Task: estimate the DFT (r2SCAN) result for PbGeO3 [P2/c].
Answer: volume per atom 16.3 Å³ per atom
In experiments on PbGeO3 (P2/c), the volume is 15.95 Å³/atom (diffraction).

Q: What does r²SCAN+U give for Ni₂ScRuO₆ [R3, rhombohedral]?
A: The volume per atom is 10.5 Å³ per atom.

Task: estimate the DFT (r2SCAN) result for TbAuO₂ [R3̄m, rhombohedral].
Answer: formation energy -2.44 eV atom⁻¹

Q: What does DFT-PBE give for NaOCN [P2₁2₁2₁, orthorhombic]?
A: The bulk modulus B is 20 GPa.

Q: What does r²SCAN+D3 give for I [Immm, orthorhombic]?
A: The magnetization M is 0.00 μ_B/atom.

Task: estimate the r²SCAN+rVV10 result for CsCu₂Cl₃ [Cmcm, orthorhombic].
Answer: ρ 4.10 g/cm^3 and energy of cohesion 3.37 eV atom⁻¹

Q: What does DFT (r2SCAN) give for WIr₂B₃ [R32, rhombohedral]?
A: The G is 152.1 GPa and the elastic modulus (E) is 396 GPa.

Q: What does DFT-PBE give for LuIr2GeSi [P4/nmm]?
A: The ρ is 12.75 g/cm^3, the formation energy ΔEcp relative to the most competing phases is 81 meV per atom, the energy of cohesion is 6.24 eV atom⁻¹ and the DOS(EF) is 0.50 per eV per atom.

Task: estimate the DFT (r2SCAN) result for hexagonal LiSrPO₄.
Answer: volume per atom 12.9 Å³ per atom

Task: estimate the DFT-PBE result for Mn2BrCl3 [P-3m1].
Answer: site magnetic moment (max.) 4.36 μ_B, magnetisation μ0M 0.42 T and energetic preference for ferromagnetism over the lowest-lying alternative ordering -56 meV per magnetic atom

Task: estimate the hybrid DFT (HSE06) result for Ag2Te4IBr [C2].
Answer: calculated minimum direct energy gap 1.72 eV

Task: estimate the DFT (r2SCAN) result for Pt2CuZn [P4/mmm].
Answer: ρ 15.61 g/cm^3, formation energy ΔEcp relative to the most competing phases -6 meV per atom, energy of cohesion 4.60 eV atom⁻¹ and DOS(EF) 0.35 per eV per atom

Task: estimate the DFT-PBE result for SmZn3 [P63/mmc].
Answer: volume per atom 19.6 Å³ per atom

Q: What does the Hubbard-I limit (on PBEsol, with multiplets scaled to measurement) give for RbEuHf2O6 [P-31m]?
A: The charge transfer energy ΔCT from the occupied bands to the 4f shell is 3.1 eV and the Hubbard-I lanthanide valency is 3.

Task: estimate the DFT-PBE result for AgRuF8 [P-1].
Answer: ρ 3.64 g/cm^3, formation energy ΔEcp relative to the most competing phases 77 meV per atom and energy of cohesion 3.26 eV atom⁻¹

Task: estimate the hybrid DFT (HSE06) result for TlAlO2 [R32].
Answer: calculated minimum direct energy gap 3.77 eV

Task: estimate the DFT (r2SCAN) result for Rb2Si4O9 [R-3m].
Answer: formation energy -2.73 eV atom⁻¹
Experimentally, Rb2Si4O9 (phase not stated) has a formation enthalpy of -1030 kcal/mol, or -2.978 eV/atom (298 K).

Q: What does DFT (r2SCAN) give for La₂MgBe₂Si₂O₁₀ [P2₁/c, monoclinic]?
A: The magnetization M is 0.00 μ_B/atom.

Q: What does DFT (r2SCAN) give for Ca₂TiF₆ [P3̄m1, trigonal]?
A: The ρ is 3.52 g/cm^3 and the energy of cohesion is 5.46 eV atom⁻¹.

Task: estimate the r²SCAN+U result for Mn₃O₈ [R3̄m, rhombohedral].
Answer: ρ 4.01 g/cm^3, formation energy ΔEcp relative to the most competing phases 423 meV per atom and DOS(EF) 0.07 per eV per atom

Task: estimate the DFT (r2SCAN) result for CsCdSb [P4/nmm].
Answer: formation energy -0.53 eV atom⁻¹

Q: What does DFT-PBE give for LaMg₂Pd [Cmcm, orthorhombic]?
A: The calculated energy band gap is 0.00 eV.

Q: What does DFT (r2SCAN) give for KCrSe₂ [R3̄m, rhombohedral]?
A: The calculated minimum direct energy gap is 1.57 eV.

Task: estimate the r²SCAN+rVV10 result for VNBr₂ [Pmmn, orthorhombic].
Answer: formation energy -0.99 eV atom⁻¹